Calculated properties

- MgPdO₃ [#148]: HSE computed least direct gap 3.48 eV
- ordered Mg₀.₂Zn₀.₈S [#119]: HSE computed least direct gap 3.53 eV
- ordered Cd₀.₂₅Zn₀.₇₅S [#215]: HSE computed least direct gap 2.99 eV, computed band gap with spin-orbit coupling 2.97 eV; vs expt.: Cd0.25Zn0.75S (alloy, P63mc): band gap 3.2 eV (film, optical absorption)
- CaZnZrF₈ [#82]: HSE computed least direct gap 8.37 eV, density 3.79 g/cm³, energy above competing phases 51 meV/atom
- Ra₂CeOsO₆ [#225]: HSE computed least direct gap 1.27 eV
- LuPaO₄ [#141]: HSE computed least direct gap 4.59 eV, density 10.43 g/cm³, energy above competing phases -120 meV/atom
- Ge(SO₃)(SeO₃) [#198]: HSE computed least direct gap 4.78 eV, computed band gap with spin-orbit coupling 4.78 eV
- Y₄Bi₂ScInS₁₂ [#15]: HSE computed least direct gap 2.02 eV, density 4.34 g/cm³
- Cs₈PdI₆ [#139]: HSE computed least direct gap 1.43 eV, computed band gap with spin-orbit coupling 1.41 eV
- TeO₂ [#206]: r²SCAN computed least direct gap 2.06 eV; vs expt.: TeO2 (alpha-TeO2 (paratellurite), P41212): smallest direct gap 3.79 eV (powder, diffuse reflectance spectroscopy)
- HfGeO₄ [#141]: HSE computed least direct gap 6.19 eV
- V₃(PO₄)₂ [#64]: HSE computed least direct gap 3.59 eV, density 4.25 g/cm³, energy above competing phases 44 meV/atom